1. MnAuNi [#107]: DFT (r2SCAN) (remark: not the ground state) net magnetic moment μ 1.5 Bohr magnetons per atom
2. MnRhPtAl [F-43m]: DFT (LDA) net magnetic moment μ 1.1 Bohr magnetons per atom
3. CaMnF6 [R-3], -4.5% uniaxial strain along [0001]: optB86b-vdW+U net magnetic moment μ 0.4 Bohr magnetons per atom
4. HfFeIrZn [#216], using the TiFeIrZn cell parameters: PBEsol+SOC net magnetic moment μ 0.2 Bohr magnetons per atom
5. MnNi2Al [Fm-3m]: hybrid DFT (HSE06) net magnetic moment μ 1.5 Bohr magnetons per atom
6. Mn5HgS2Te4 [#156], using the Cd5HgS2Te4 cell parameters: DFT (PBEsol) net magnetic moment μ 2.1 Bohr magnetons per atom
7. antiperovskite ZnCo3N: DFT (r2SCAN) net magnetic moment μ 0.7 Bohr magnetons per atom
8. L21 MnCo2Al: r2SCAN+SOC net magnetic moment μ 1.0 Bohr magnetons per atom [observed: saturation moment per atom = 1.002 μB (polycrystal, 4.2 K, magnetisation at 70 kOe)]
9. CuV2O4 [#227]: DFT (PBEsol) (remark: not the ground state) net magnetic moment μ 0.4 Bohr magnetons per atom
10. α-O, pressure: 4.5 GPa: PBEsol+D3(BJ) net magnetic moment μ 1.0 Bohr magnetons per atom
11. Fe3CoNi2 [#47]: DFT (PBEsol) net magnetic moment μ 1.7 Bohr magnetons per atom
12. CrAuSe4 [#10]: hybrid DFT (HSE06) net magnetic moment μ 0.0 Bohr magnetons per atom
13. ErFe2Si2 [#139], -2% (001) biaxial strain: WC net magnetic moment μ 0.5 Bohr magnetons per atom
14. InMnO3 [#194], pressure: 3 GPa: DFT (PBEsol) net magnetic moment μ 0.7 Bohr magnetons per atom
15. L10 NiFe, +1.5% biaxial strain in (110), no Poisson relaxation: hybrid DFT (HSE06) (remark: doubtful: it relaxed to a cell whose proportions differ from the given one's by over 8%) net magnetic moment μ 2.1 Bohr magnetons per atom [observed: unstrained NiFe (alloy, Fm-3m): saturation moment per atom = 1.64 μB (magnetic induction)]
16. FeMoAl [P-3m1]: DFT (LDA) (remark: not the ground state) net magnetic moment μ 0.5 Bohr magnetons per atom
17. LiPr2S3H [Immm]: PBEsol+SOC net magnetic moment μ 0.6 Bohr magnetons per atom
18. ZrVSe4 [#12]: DFT (r2SCAN) net magnetic moment μ 0.2 Bohr magnetons per atom
19. Ca4Pt2FeNiN2 [#139]: hybrid DFT (HSE06) (remark: doubtful) net magnetic moment μ 0.2 Bohr magnetons per atom
20. Lu2FeZnO6 [#148]: DFT (LDA) net magnetic moment μ 0.2 Bohr magnetons per atom
21. NiSiO3 [#148], [0001] axis strained uniaxially by -0.75%: DD-RSH-CAM net magnetic moment μ 0.4 Bohr magnetons per atom
22. LuFeO3 [#167]: hybrid DFT (HSE06) net magnetic moment μ 1.0 Bohr magnetons per atom [observed: LuFeO3 (orthoferrite, Pnma): saturation moment per atom = 0.0108 μB (in a saturating field, weak ferromagnetic moment of canted antiferromagnet)]
23. Hf2CrN3 [Immm], +0.75% biaxial strain in the (001) plane: OFR2 net magnetic moment μ 0.4 Bohr magnetons per atom
24. Pt3Ni2Ag [P4/mmm]: DFT (r2SCAN) net magnetic moment μ 0.5 Bohr magnetons per atom
25. Sn2MnTe4 [C2/m]: DFT (r2SCAN) net magnetic moment μ 0.6 Bohr magnetons per atom
26. ZrMo3S5Te3 [#156]: rMGGAC net magnetic moment μ 0.1 Bohr magnetons per atom
27. Fe2Pd3Cu [#123], using the Fe2Pd3Au cell parameters: DFT (PBEsol) net magnetic moment μ 1.1 Bohr magnetons per atom
28. FeTe [#194], using the PdTe cell parameters: r2SCAN-L net magnetic moment μ 1.5 Bohr magnetons per atom
29. Ti3ZnAl3Si2 [#189], using the Sc3ZnAl3Si2 cell parameters: DFT (r2SCAN) net magnetic moment μ 0.1 Bohr magnetons per atom
30. gupeiite (Fe3Si), -3.6% axial strain along [110] at fixed cross-section: rMS-RPBEl net magnetic moment μ 1.2 Bohr magnetons per atom [observed: unstrained Fe3Si (Fm-3m): saturation moment per atom = 1.2 μB (saturation magnetization)]
31. Fe3Al2Si [P-3m1]: WC net magnetic moment μ 0.2 Bohr magnetons per atom
32. MoHfFeAl [#99]: mBEEF net magnetic moment μ 0.4 Bohr magnetons per atom